Calculated properties

Compound, Symmetry, Case, Functional, Remark, Result, expt.
Li2GeO3, Imm2, -, r²SCAN, -, cell volume per atom 10.4 Å³ per atom, Li2GeO3 (Cmc21): volume = 10.66 Å³/atom (diffraction)
ScCo2Ga2, I4/mmm, lattice fixed to that of YCo2Ga2, r²SCAN, -, theoretical band-gap energy 0.00 eV, -
Na6CrFeSi2C2O14, Pm, +0.75% shear strain between [010] and [100], GGA-PBEsol, not the ground state, theoretical band-gap energy 0.18 eV, -
Hf5Os4Co, P4/mmm, -, BLYP, doubtful: it includes the strain energy of another functional's geometry, ΔEf -0.64 eV/atom, -
Mn6PtAl, Pm-3, -, MACE-MPA-0 (machine-learned potential), -, bulk elastic modulus 113 GPa, -
Ba6Bi3S2, I4/mmm, -, r²SCAN+rVV10, -, ΔEf -1.49 eV/atom, -
NbCoCu4, F-43m, -3% equibiaxial strain in (001), GGA-PBEsol, -, strain energy per atom 25.55 meV/atom; average in-plane stress (tensile positive) -11.84 GPa, -
V2WSi6, C222, +2% uniaxial strain along [001], r²SCAN, -, cell volume per atom 13.0 Å³ per atom, -
In4AlN4Sb, R3m, +2% equibiaxial strain in (0001), GGA-PBEsol, -, theoretical band-gap energy 0.00 eV, -
KBa2O6I, R-3, "uniaxially strained by +1.6% along [11-20], zero transverse strain", HSE, -, theoretical band-gap energy 4.74 eV, -
AuTlCl4, C2/m, lattice fixed to that of AuTlBr4, r²SCAN+rVV10, doubtful, hole effective mass (harmonic mean over directions) 2.092 m₀, -
Zr3TaC2N2, R-3m, -1% equibiaxial strain in (0001), GGA-PBEsol, -, N(E) within ~0.2 eV of EF 0.289 states/eV per atom; strain energy per atom 4.130 meV/atom; average in-plane stress (tensile positive) -5.464 GPa, -
AcLaTl2Te3Se, C2/m, "ordering with Cm symmetry, 42% of pairs unlike", r²SCAN, -, hole effective mass (harmonic mean over directions) 0.317 m₀; energy relative to the ordered Pm structure -1.317 meV/atom, -
Cr2PdS6, P-31m, at 2 GPa, PBEsol+DMFT, -, highest long-lived on-site d-electron moment in the paramagnetic (PM) phase 2.422 μ_B; largest instantaneous d-shell magnetic moment 2.855 μ_B, -
Rb3NbO4, I-42m, +4.5% equibiaxial strain in (100), DD-r²SCANH, -, theoretical Eg^dir 6.665 eV, -
CaMnO2, P4/mmm, lattice fixed to that of CaFeO2, optB88-vdW, -, magnetization M 0.86 Bohr magnetons per atom, -